DFT-r2SCAN predicts that CuMoO4-III (space group P-1, #2) ((010) biaxial strain, ε = -3%) (remark: not the ground state; doubtful: two programs disagree under PBEsol) has a net magnetic moment of 0.17 μB per atom.
r2SCAN+D3(BJ) gives WRe2S5Te (space group P3m1, #156) (remark: doubtful) a net magnetic moment of 0.12 μB per atom.
r2SCAN+SOC predicts that V4S5Te3 (space group P3m1) has a net magnetic moment of 0.38 μB per atom.
DFT (LDA) gives MgNi5 (space group Cmmm, #65) a net magnetic moment of 0.31 μB per atom.
DFT-r2SCAN predicts that CoPt2Ni (space group P2/m) (+2.4% biaxial strain in the (001) plane) has a net magnetic moment of 0.84 μB per atom.
DFT-HSE06 predicts that ErPt5 (space group P6/mmm, #191) has a net magnetic moment of 0.48 μB per atom.
r2SCAN+SOC predicts that Mg8Sr3Er (space group P-4m2) has a net magnetic moment of 0.23 μB per atom.
DFT-HSE06 gives TbSF (space group P4/nmm, #129) a net magnetic moment of 2.00 μB per atom.
DFT-r2SCAN gives Fe3Co4Ge (space group P4/mmm) a net magnetic moment of 1.97 μB per atom.
DFT-PBEsol predicts that Mn2InGa2 (space group Cmmm) (remark: not the ground state) has a net magnetic moment of 1.11 μB per atom.
PBEsol+U gives AgCuF6 (space group R-3) (remark: doubtful: a missing or small moment may come from starting with too little spin, or none) a net magnetic moment of 0.00 μB per atom.
DFT-PBEsol gives ZnFeP2O7 (space group P1, #1) a net magnetic moment of 0.36 μB per atom.
r2SCAN+SOC gives Li3CeBi2 (space group P-3m1, #164) ((10-10) biaxial strain, ε = +1.5%) a net magnetic moment of 0.17 μB per atom.
MVS predicts that PtMn (space group P4/mmm, #123) has a net magnetic moment of 0.00 μB per atom.
BLYP gives ReFeB2 (space group Amm2, #38) a net magnetic moment of 0.41 μB per atom.
DFT-HSE06 gives MgMnAu3Sn (space group R3m, #160) (remark: not the ground state) a net magnetic moment of 0.78 μB per atom.
DFT-HSE06 predicts that Fe7Al2 (space group P-3m1) has a net magnetic moment of 2.13 μB per atom.
EV93 gives La2MnO4 (space group I4/mmm, #139) a net magnetic moment of 0.00 μB per atom.
TASK gives CdNiC2O6 (space group R-3, #148) ((0001) biaxial strain, ε = +2%) a net magnetic moment of 0.20 μB per atom.
LAK gives Fe2InB2 (space group Cmmm) a net magnetic moment of 0.00 μB per atom.
AM05 gives MnPtNi4 (space group Cmmm, #65) a net magnetic moment of 1.03 μB per atom.
r2SCAN+D3(BJ) predicts that LaBiRuAlO6 (space group R3) (at 12 GPa) has a net magnetic moment of 0.10 μB per atom.
optB86b-vdW+SOC predicts that cubic Ni4N ((001) biaxial strain, ε = -0.8%) has a net magnetic moment of 0.25 μB per atom.
DFT-r2SCAN gives Gd3ScC (space group Pm-3m, #221) (fixed Gd3ScO cell) (remark: doubtful) a net magnetic moment of 4.79 μB per atom.
MS-B86bl gives CsLiMnTe2 (space group I-4m2, #119) ((001) biaxial strain, ε = +0.8%) (remark: not the ground state) a net magnetic moment of 1.00 μB per atom.
BLYP gives CaCrMnP2 (space group I-4m2) a net magnetic moment of 0.59 μB per atom.
DFT-r2SCAN predicts that Fr2Mn2Br5Cl (space group Amm2, #38) (remark: not the ground state) has a net magnetic moment of 1.00 μB per atom.
HLE17 predicts that Mn2CoAl (space group F-43m, #216) has a net magnetic moment of 2.07 μB per atom. As measured, it has a saturation moment per atom of 0.4825 μB (polycrystal, spontaneous magnetisation from isotherms at 2 K up to 10 T).
DFT-PBEsol predicts that Rh7Co (space group Fm-3m, #225) (remark: not the ground state) has a net magnetic moment of 0.39 μB per atom.
r2SCAN+rVV10 gives Ni4MnCu3 (space group Fmm2, #42) a net magnetic moment of 0.77 μB per atom.
DFT (LDA) predicts that CrSnO2 (space group P6_3/mmc, #194) ((11-20) biaxial strain, ε = +1.5%) has a net magnetic moment of 0.73 μB per atom.
DFT-r2SCAN gives GdScO2 (space group R-3m) (on the lattice of LuScO2) a net magnetic moment of 1.74 μB per atom.